Simulation summary

1. orthorhombic K1 La1 O6 Zr2 in Pmm2: r2SCAN meta-GGA lattice constant a 4.114 angstrom, lattice constant b 8.330 angstrom, cell parameter along the c axis 4.147 angstrom, calculated density 5.334 g/cm3, average nearest-neighbor distance 2.190 angstrom
2. WC-type NbN in P-6m2: r2SCAN meta-GGA stiffness matrix element C33 809.1 GPa, stiffness matrix element C44 226.6 GPa, ν (Hill average) 0.222, polycrystalline longitudinal sound velocity 8.807 km/s, isotropic aggregate VS 5.266 km/s, Debye temperature from elastic wave velocities 783.5 K [measured: NbN (hexagonal epsilon-NbN, P63/mmc): Poisson's ratio = 0.272 (ceramic, 300 K, ultrasonic interferometry), longitudinal speed of sound = 8.77 km/s (ceramic, 300 K, ultrasonic interferometry), transverse speed of sound = 4.91 km/s (ceramic, 300 K, ultrasonic interferometry), Debye temperature = 738 K (ceramic, 300 K, from elastic constants, ultrasonic interferometry)]
3. monoclinic ordered NiGe0.5Si0.5 in P21/m, (001) plane strained biaxially by -1%: DFT-LDA D(E) averaged from about 0.4 eV below to about 0.4 eV above EF 0.284 states/eV per atom, strain-induced change in total energy 2.516 meV per atom, direction-averaged in-plane stress σip (positive for tension) -3.140 GPa
4. cubic Fe1 S3 Sc1 in Pm-3m: r2SCAN meta-GGA (remark: doubtful) magnetic moment 0.6 μ_B/atom